Calculated properties

Crystal  Symmetry  Case  Method  Remark  Result  experiment
Al3N2P  I-4m2  -  HISS  without LO-TO splitting  highest-frequency Γ mode without LO–TO splitting 709 cm⁻¹  -
Pd<sub>5</sub>Pb  No. 155  -  DFT-HSE06  -  V/N 16.1 Å³ per atom  -
VNi  No. 123  -  RPA@r2SCAN  -  E<sub>f</sub> -0.16 eV/atom  -
VNbWC<sub>3</sub>  No. 107  uniaxial [100] strain of +1.5%, laterally clamped  DFT-PBEsol  -  lowest zone-center optical phonon frequency (negative if imaginary) 133.7 cm⁻¹  -
Au<sub>2</sub>ZrAl  No. 123  -  DFT-PBEsol  -  ħω_p (directional average) 6.393 eV; unscreened plasma energy in the basal plane 7.118 eV; Drude plasma energy ħω_p along the c axis 4.611 eV; ⟨ρλ⟩ (orientational average) 8.716 10⁻¹⁶ Ω m²; resistivity–mean free path product in the basal plane 6.991 10⁻¹⁶ Ω m²; (ρλ)_c 17.21 10⁻¹⁶ Ω m²  -
Hf<sub>4</sub>C<sub>2</sub>AsTe  No. 187  -  BEEF-vdW  -  density of states within about 0.2 eV of the Fermi energy 0.307 states/eV per atom  -
Zr4FeNi  P4/mmm  -  PET-OMat-S (machine-learned potential)  -  shear modulus (VRH average) 34.99 GPa; VRH Young's modulus 95.14 GPa; elastic stiffness coefficient c<sub>11</sub> 191.6 GPa; elastic stiffness coefficient c<sub>12</sub> 72.94 GPa; elastic stiffness coefficient c<sub>13</sub> 84.58 GPa; elastic stiffness coefficient c<sub>33</sub> 152.6 GPa  -
InAl<sub>3</sub>P<sub>2</sub>As<sub>2</sub>  No. 160  at 4 GPa  DFT-HSE06  -  V/N 21.9 Å³ per atom  -
Ca2Rh3As  R-3m  +1% biaxial strain in the (0001) plane, other dimensions held  PET-OMAD-S (machine-learned potential)  without LO-TO splitting  highest-frequency Γ mode without LO–TO splitting 264 cm⁻¹  -
Ga<sub>2</sub>Te<sub>5</sub> (digallium pentatelluride)  No. 87  -  revM06  -  calculated band gap 3.08 eV  Ga2Te5 (I4/m): smallest direct gap 1.36 eV (film, optical absorption corrected for scattering)
V<sub>5</sub>Mo  No. 12  -  DFT-PBEsol  -  V/N 13.3 Å³ per atom  -
BaSr<sub>2</sub>Sc<sub>3</sub>Sn<sub>3</sub>H<sub>3</sub>  No. 155  -  MS0  doubtful: it includes the strain energy of another functional's geometry  E<sub>f</sub> -0.57 eV/atom  -
AuCrS2  R-3m  -1% biaxial strain in the (10-10) plane  mBEEF  -  net spin moment 0.00 μB per atom  -
ordered In<sub>0.8</sub>Al<sub>0.2</sub>N  No. 44  uniaxially strained by +1.2% along [010]  DFT-HSE06  -  calculated min. direct gap 1.071 eV; E(ε) − E(0) 1.201 meV atom⁻¹; uniaxial stress (tension positive) 2.232 GPa  -
CuGeSbTe  No. 160  using the CuGeAsTe cell parameters  DFT-PBEsol  -  lowest zone-center optical phonon frequency (negative if imaginary) 26.19 cm⁻¹  -
WCu5  Cmmm  -  DFT-PBEsol  without LO-TO splitting  highest-frequency Γ mode without LO–TO splitting 238 cm⁻¹  -